Computed values

crystal, symmetry, system, method, remark, result, measured
PtK₂P₂, Cmcm, -, r2SCAN+rVV10, -, minimum optical phonon frequency at q = 0 35 cm⁻¹; maximum zone-center phonon frequency with LO-TO splitting 504 cm⁻¹, -
SrGeP₂S₆, P2₁, -, r2SCAN+rVV10, -, mass per unit volume 2.99 g/cm^3; energy relative to the most stable decomposition products 32 meV/atom; crystal binding energy relative to isolated atoms 3.95 eV per atom, -
Pt₂LuSi, P6₃/mmc, "wavelength: 633, thickness: 10", PBEsol, -, lowest of the three principal plasma energies 2.66 eV; intermediate-to-maximum principal plasma frequency ratio 1; reflectivity at 633 nm 51 %; negative of the ratio of the real to the imaginary part of the permittivity at 633 nm 0.24; lightness in CIE L*a*b* colour space 71; CIE a* 8, -
TcIr3PtBe3, I4/mmm, -, r2SCAN, -, maximum local magnetic moment 0.76 μ_B; magnetization 0.00 T; Fermi-level spin polarization magnitude 0.0 %; energy of the lowest non-ferromagnetic order relative to the ferromagnetic state -14 meV per magnetic atom, -
InCl₃, P6₃/mcm, -, HSE06, -, calculated smallest direct gap 4.77 eV, -
V₂O₅, Pna2₁, -, r2SCAN, -, heat of formation -2.44 eV per atom, V2O5 (Pmmn): formation enthalpy = -370.6 kcal/mol (298.15 K)
θ-Ga₂Cu, P4/mmm, -, r2SCAN, -, "ħω_p (r²SCAN) 7.91 eV; r2SCAN square-wire resistivity ρ (w = 8 nm, T = 300 K) 14.1 μΩ cm; phonon-limited resistivity at 77 K from the Ziman formula (r2SCAN) 1.30 μΩ cm; temperature coefficient of resistivity (TCR) due to electron-phonon scattering at 300 K, calculated with r2SCAN 0.35 % per K; Drude relaxation time at 300 K (r2SCAN) 10.7 fs; electrical resistivity anisotropy ratio (max/min) 1.45", -
Zn3GaRhO6, R3m, -, r2SCAN, -, G 56 GPa; Young's modulus E 152 GPa, -
PbAgOBr, P4/nmm, -, r2SCAN+rVV10, without LO-TO splitting, highest-frequency Γ mode without LO–TO splitting 445 cm⁻¹, -
CsPoF₅, P4mm, -, r2SCAN, -, total magnetic moment per atom 0.00 μ_B/atom, -
AlLi₂O₂F, P3̄m1, -, an optimally tuned hybrid, -, calculated band gap E_g 10.80 eV, -
NbCs₂O₂N, Pnma, -, HSE06, -, calculated band gap E_g 3.70 eV, -
Ti2C, R-3m, -, r2SCAN+rVV10, -, current spin polarization P (majority minus minority) 0.0 %; rms group velocity of electrons at the Fermi energy 3.22 10⁵ m/s; minimum plasma energy ħω_p over all directions 3.03 eV; ρλ 12.1 10⁻¹⁶ Ω m²; ρ × λ (best axis) 10.4 10⁻¹⁶ Ω m²; ρ_0λ along the worst transport axis 18.2 10⁻¹⁶ Ω m², -
Au₂Li₃I₅, C222₁, -, r2SCAN, -, calculated smallest direct gap 2.85 eV; calculated electronic band gap E_g with SOC included 2.61 eV, -
AgBr, Cmcm, -, r2SCAN, -, atomic volume 23.2 Å³/atom, AgBr (Fm-3m): volume = 24.04 Å³/atom (diffraction)
NaScS₂O₈, C2/m, -, HSE06, -, calculated band gap E_g 6.17 eV, -
Li2Mg2S3, Imm2, -, r2SCAN, -, atomic volume 20.1 Å³/atom, -
CuLuSb₂, P4/nmm, -, isotropic Eliashberg theory in PBEsol, -, superconducting transition temperature from isotropic Eliashberg theory 0.1 K, -
Mg₂SnCN₄, I4̄m2, -, HSE06, -, total magnetic moment per atom 0.00 μ_B/atom, -
In₉Ho, Cmmm, -, "a learned potential, at 300 K with vibrations, on a structure that the potential relaxed and DFT didn't", -, volume at 300 K from a machine-learned potential including vibrational effects 25.39 Å³/atom, -
BiAcTe, P2₁/m, "wavelength: 633, thickness: 10", r2SCAN, -, solar absorption efficiency of a flat surface 51 %; daylight transmittance at a film thickness of 10 nm 67 %; bandwidth of hyperbolic dispersion 1.08 eV; reflectance contrast between polarisations at 633 nm 15 points, -
AlBe₂LiTe₄, I4̄, -, HSE06, -, calculated band gap E_g 2.70 eV, -
Li₄CN₂S, P4/mmm, -, r2SCAN+rVV10, -, total magnetic moment per atom 0.00 μ_B/atom, -
WCs₂Br₆, Fm3̄m, -, r2SCAN+rVV10, -, maximum local magnetic moment 1.29 μ_B; magnetization 0.00 T, -